Ni₂OSBr₂ [Pmm2] (external pressure of 4.5 GPa) was studied in LDA, where its magnetization M equals 0.05 μB/atom.

FeNi [P-6m2] was studied in GGA-PBEsol, where its magnetization M equals 1.54 μB/atom. In experiments on FeNi (alloy, Fm-3m), the saturation moment per atom is 1.64 μB (magnetic induction).

ordered Hf₀.₅Zr₀.₅Ge₀.₅Si₀.₅O₄ [I-4] (under biaxial strain of -1.6% in the (001) plane) was studied in GGA-PBE, where its electron effective mass m* equals 1.64 m_e.

TiHgK₂Te₄ [I-42m] (-4.5% biaxial strain parallel to (001), zero out-of-plane strain) was studied in GGA-PBE (remark: without LO-TO splitting), where its highest Γ-point phonon frequency equals 256 cm⁻¹.